half-Heusler ZrNiSn (F-43m) by DFT (r2SCAN) -> second-order elastic constant C44 73.1 GPa, second-order elastic constant C66 73.1 GPa
C15 V₂Ta by DFT (r2SCAN) -> second-order elastic constant C44 25.2 GPa, second-order elastic constant C66 25.2 GPa
GdB6 (Pm-3m) by DFT (r2SCAN) -> second-order elastic constant C44 54.5 GPa, second-order elastic constant C66 54.5 GPa; vs observed: C44 42 GPa (single crystal, 200 K, ultrasonic)
pyrite-type nickel disulfide (Pa3̄, #205) by DFT (r2SCAN) -> second-order elastic constant C44 69.5 GPa, second-order elastic constant C66 69.5 GPa
monoclinic lead chromate by DFT (r2SCAN) -> second-order elastic constant C44 26.7 GPa, second-order elastic constant C66 17.7 GPa
rhodium (Rh) (Fm3̄m, #225) by DFT (r2SCAN) -> second-order elastic constant C44 195 GPa, second-order elastic constant C66 195 GPa; vs observed: C44 184 GPa (single crystal)
chalcopyrite ZnGeP2 (I-42d) by DFT (r2SCAN) -> second-order elastic constant C44 71.1 GPa, second-order elastic constant C66 69.9 GPa
fluorite ceria by DFT (r2SCAN) -> second-order elastic constant C44 54.9 GPa, second-order elastic constant C66 54.9 GPa; vs observed: C44 60 GPa (Brillouin scattering)
β-lithium gallate by SCAN -> second-order elastic constant C44 52.7 GPa, second-order elastic constant C66 54.8 GPa